Crystal  Space group  Method  Remark  Result  expt.
monoclinic IOF$_3$  Cm, monoclinic  r²SCAN+rVV10  -  formation energy per atom -1.30 eV atom⁻¹  -
monoclinic AgPbAuO$_2$  C2/c, monoclinic  r²SCAN+rVV10  -  volume per atom 17.1 A^3/atom  -
cubic perovskite RbGeCl$_3$  -  hybrid DFT (HSE06)  -  theoretical band gap 1.12 eV  RbGeCl3 (P21/m): optical gap = 3.9 eV (powder, UV-visible absorption edge)
cubic Ti$_3$Cu  Pm$\bar{3}$m, cubic  DFT-PBE  -  theoretical band gap 0.00 eV  -
MnSO4  I41/amd  r²SCAN+U  -  maximum local moment m$_{max}$ 4.41 Bohr magnetons; magnetic polarization J 0.00 T; magnetic energy difference ΔE = E$_{other}$ − E$_{FM}$ (lowest-energy other order) -3 meV per magnetic atom  MnSO4 (orthorhombic, Cmcm): ordered moment = 4.8 μB (for Mn, 4.2 K)
rhombohedral Ta$_9$Te$_4$  R$\bar{3}$m, rhombohedral  r²SCAN+rVV10  -  mass density 11.77 g/cm3; E$_{hull}$ (compound itself excluded from the hull) 224 meV atom⁻¹; cohesive energy 6.56 eV atom⁻¹; density of states at the Fermi energy 0.55 per eV per atom  -
cubic Be$_3$N$_2$  Pn$\bar{3}$m, cubic  DFT (r2SCAN)  -  magnetic moment 0.00 μB per atom  -
spinel CdCr$_2$S$_4$  Fd$\bar{3}$m, cubic  DFT-PBE  -  magnetic moment 0.86 μB per atom  saturation moment per atom = 0.843 μB (spinel)
W2RuB  Cmcm  DFT (r2SCAN)  -  incompressibility 334 GPa  -
GeTa2O7  F222  DFT-PBE  -  volume per atom 15.3 A^3/atom  -
monoclinic Na$_2$Cu$_2$TiSe$_4$  Cm, monoclinic  DFT-PBE  -  theoretical band gap 1.42 eV  -
MgFe3B8O16  C2  r²SCAN+U  -  volume per atom 8.1 A^3/atom  -
MnRuCl6  R3  r²SCAN+rVV10  the magnetic order is undecided  maximum local moment m$_{max}$ 4.09 Bohr magnetons; magnetic polarization J 0.19 T; unsigned degree of spin polarisation at E$_F$ 100 %; magnetic energy difference ΔE = E$_{other}$ − E$_{FM}$ (lowest-energy other order) 3 meV per magnetic atom  -
orthorhombic TlTcO$_4$  -  DFT (r2SCAN)  -  formation energy per atom -1.45 eV atom⁻¹  -
trigonal SnO  P31c, trigonal  DFT-PBE  -  mass density 5.39 g/cm3; E$_{hull}$ (compound itself excluded from the hull) 64 meV atom⁻¹; cohesive energy 4.34 eV atom⁻¹  SnO (P4/nmm): density = 6.45 g/cm³ (given as specific gravity), cohesive energy = 837.1 kJ/mol (enthalpy of atomisation at 298.15 K)
tetragonal Cs$_9$Mn$_2$O$_2$F$_9$  I4/mmm, tetragonal  a learned potential, on a structure that the potential relaxed and DFT didn't  -  volume after relaxation with a machine-learning interatomic potential instead of DFT 23.29 A^3/atom; E$_f$ (MLIP energy and geometry, not DFT-relaxed) -2.686 eV atom⁻¹; ΔE$_{MLIP}$ vs. competing phases (MLIP-relaxed, not DFT-relaxed) 28 meV atom⁻¹  -